We ran GW (G0W0@PBE) on W2S3Te (P3m1) and found that its calculated band gap is 0.95 eV.

Experimentally, unstrained In0.75Ga0.25As (alloy, F-43m) has a band gap of 0.57 eV (12 K, band-to-band photoluminescence peak). When rhombohedral ordered In0.75Ga0.25As (R3m, No. 160) ((0001) in-plane biaxial strain of +1.6%, no out-of-plane cell relaxation) is calculated with HSE, the calculated band gap is 0.22 eV.

When InTe (I4/mcm) at ambient pressure is measured, the band gap is 0.22 eV (polycrystal, optical absorption). When rock salt InTe (external pressure of 1 GPa) is calculated with r2SCAN+D3(BJ), the calculated band gap is 0.00 eV.

When trigonal As3Al3N4Sb2 (P3m1, No. 156) is calculated with rev-vdW-DF2, the calculated band gap is 0.00 eV.

We ran WC on tetragonal NbZrN2 (P4/mmm, No. 123) (lattice parameters set to HfZrN2 values) and found that its calculated band gap is 0.00 eV.

We ran GGA-PBEsol on monoclinic ordered InGa0.5Al0.5O3 (Cm, No. 8) (+4.5% equibiaxial strain in (001)) and found that its calculated band gap is 1.31 eV.

When monoclinic VPtTe4 (P2/m, No. 10) (under +4.5% shear between [100] and [010]) is calculated with optB88-vdW, the calculated band gap is 0.00 eV.

Measurements on LaLuO3 (Pnma) find an optical gap of 5.6 eV (at an unstated temperature, on a single crystal). When trigonal LaLuO3 (P-3m1, No. 164) is calculated with HSE06@PBE (remark: doubtful), the calculated band gap is 5.41 eV.

When rhombohedral LaTaO2Se2 (R-3m, No. 166) is calculated with GGA-PBEsol, the calculated band gap is 0.00 eV.

As measured, unstrained Ba3Si6N2O12 (P-3) has an optical gap of 5.25 eV (powder, Tauc plot with exponent 1/2, diffuse reflectance). We ran r²SCAN on trigonal Ba3Si6N2O12 (P-3, No. 147) (ε = +2% along [1-100], all other strain components zero) and found that its calculated band gap is 5.25 eV.

When hexagonal ordered W0.5Mo0.5N (P-6m2, No. 187) is calculated with vdW-DF-C09, the calculated band gap is 0.00 eV.

When H2CdO2 (P-3m1) is measured, the band gap is 4.45 eV (nanostructure, 40 nm, optical absorption). When β-H2CdO2 (-0.5% equibiaxial strain in (0001)) is calculated with PBE+D3(BJ), the calculated band gap is 1.71 eV.

When Al2Ga2PSb3 (Amm2) is calculated with HSE06@PBE, the calculated band gap is 0.79 eV.

We ran GGA-PBE on a sheet of SnO and found that its calculated band gap is 3.02 eV.

Measurements on H2O (ice, P63/mmc) find an optical gap of 7.4 eV (ultraviolet absorption edge). When ice VIII (H2O) is calculated with HSE06@PBE, the calculated band gap is 7.28 eV.

Experiment gives GeSb4Te7 (amorphous) an optical gap of 0.5 eV (film, optical transmission). When hexagonal GeSb4Te7 (P-3m1) is calculated with rev-vdW-DF2 (remark: doubtful: the gap is so narrow that the bands may be crossed or inverted), the calculated band gap is 0.09 eV.

When a 2D sheet of ZrPtS4 (uniaxial strain εxx = +1.6%, x ∥ shortest lattice vector) is calculated with HSE, the calculated band gap is 1.61 eV.

Measurements on unstrained Cu2CdGeSe4 (α, stannite type, I-42m) find a band gap of 1.2 eV. We ran LDA on stannite Cu2CdGeSe4 (I-42m, No. 121) ((001) in-plane biaxial strain of -3.6%, no out-of-plane cell relaxation) (remark: doubtful: the gap is so narrow that the bands may be crossed or inverted) and found that its calculated band gap is 0.05 eV.

When trigonal WRu3N4 (P-3m1, No. 164) (lattice parameters set to WMo3N4 values) is calculated with LDA, the calculated band gap is 0.00 eV.

We ran GGA-PBEsol on monoclinic CsReN2F2 (C2/c, No. 15) (+2% [100] uniaxial strain) and found that its calculated band gap is 1.07 eV.

We ran GGA-PBE on tetragonal MgTi11Si8 (P4/m, No. 83) (-0.8% equibiaxial strain in (001)) and found that its calculated band gap is 0.00 eV.

We ran GGA-PBEsol on tetragonal LuOCl (P4/nmm, No. 129) and found that its calculated band gap is 4.95 eV.

We ran rVV10 on trigonal Ge2Ga2Te5 (P-3m1, No. 164) (-1.2% equibiaxial strain in (0001)) and found that its calculated band gap is 0.00 eV.

We ran HSE06@PBE on MgCdZn2S4 (P3m1) (P3m1 order with 20% unlike pairs) and found that its calculated band gap is 2.82 eV.